Q: What does DFT-LDA give for orthorhombic CdF₈Mg₃ [Pmmm, no. 47] (fixed Mg₃ZnF₈ cell)?
A: The calculated band gap E_g is 4.74 eV.

Q: What does DFT (PBE) give for trigonal LaS₃Sc [P3m1, no. 156]?
A: The V/N is 23.6 A^3/atom.

Task: estimate the SevenNet-l3i5+D3(BJ) (machine-learned potential) result for orthorhombic HfO₈Zr₃ [Immm, no. 71].
Answer: bulk modulus B_0 206 GPa

Task: estimate the PBEsol+SOC result for B2 thorium monoantimonide.
Answer: average DOS within approximately ±0.2 eV of the Fermi level 1.000 states/eV per atom and average v_F 3.789 10⁵ m/s

Q: What does PET-OMat-S (machine-learned potential) give for CdAg [Pm-3m]?
A: The Voigt–Reuss–Hill shear modulus is 16.35 GPa, the VRH Young's modulus is 45.56 GPa, the C11 is 74.99 GPa, the C12 is 69.47 GPa, the C44 is 42.18 GPa and the Hill-averaged Poisson ratio is 0.394.

Task: estimate the DFT-LDA result for trigonal B₂SiTa₃ [P3̄m1, no. 164] (+2.4% uniaxial deformation along [0001], cell otherwise fixed).
Answer: average nearest-neighbour interatomic distance 2.316 angstrom, distance from tantalum to the closest atom in its first coordination shell 2.227 angstrom and longest Ta bond length in the first coordination shell 2.300 angstrom

Task: estimate the DFT (PBE) result for an ultrathin sheet of SeTeTi.
Answer: average DOS within approximately ±0.2 eV of the Fermi level 0.421 states/eV per atom

Task: estimate the TPSS result for hexagonal IK₃Mo₂O₇ [P6₃/mmc, no. 194].
Answer: directional harmonic mean hole mass ⟨1/m_h*⟩⁻¹ 5.755 m_e

Q: What does PET-OMat-S (machine-learned potential) give for tetragonal copper monoxide (CuO) [P4₂/mnm, no. 136] (remark: doubtful: the cell is unstable against strain in DFT)?
A: The Voigt–Reuss–Hill shear modulus is 9.82 GPa, the VRH Young's modulus is 28.75 GPa, the C11 is 174.8 GPa, the C12 is 110.7 GPa, the C13 is 111.3 GPa and the C33 is 165.4 GPa.
Experimentally, CuO (C2/c) has a shear modulus of 47 GPa (polycrystal, measured elastic data extrapolated to full density) and a Young's modulus of 125 GPa (polycrystal, measured elastic data extrapolated to full density).

Task: estimate the rev-vdW-DF2 result for trigonal C₅Ge₃Si₆Sn₂ [P3m1, no. 156].
Answer: average DOS within approximately ±0.4 eV of the Fermi level 0.170 states/eV per atom

Task: estimate the EAM (force field) result for hcp Ag [P63/mmc] (-0.75% biaxial strain in the (11-20) plane).
Answer: V/N 17.1 A^3/atom
Measurements on unstrained Ag (P63/mmc) find a volume of 17.81 Å³/atom (diffraction).

Q: What does PET-MAD-S 1.6 (machine-learned potential) give for an ultrathin sheet of indium(II) selenide (InSe) (strained +2% along both in-plane axes)?
A: The minimum optical phonon frequency ω_min at the Γ point (imaginary modes negative) is 33.10 cm-1.

Q: What does PET-OMAD-S (machine-learned potential) give for tetragonal Ir₂Pd [I4/mmm, no. 139] (ε_[001] = -1%, uniaxial)?
A: The energy difference ΔE with respect to the unstrained lattice is 1.349 meV/atom and the applied uniaxial stress (σ > 0 for tension) is -3.050 GPa.

Q: What does DFT (PBEsol) give for rhombohedral HfSn [R3̄m, no. 166]?
A: The V/N is 21.6 A^3/atom.
Experiment gives HfSn (P213) a volume of 21.88 Å³/atom (diffraction).

Task: estimate the PET-OMat-S+D3(BJ) (machine-learned potential) result for Y3Sc2InN6 [P2/m] (+1.5% uniaxial strain along [100]).
Answer: energy difference ΔE with respect to the unstrained lattice 2.442 meV/atom and applied uniaxial stress (σ > 0 for tension) 4.012 GPa

Q: What does DFT (PBEsol) give for monoclinic Ru₃Sb₄ [C2/m, no. 12] (ε_[010] = +2.25%, uniaxial)?
A: The average DOS within approximately ±0.2 eV of the Fermi level is 0.589 states/eV per atom, the energy difference ΔE with respect to the unstrained lattice is 3.483 meV/atom and the applied uniaxial stress (σ > 0 for tension) is 2.632 GPa.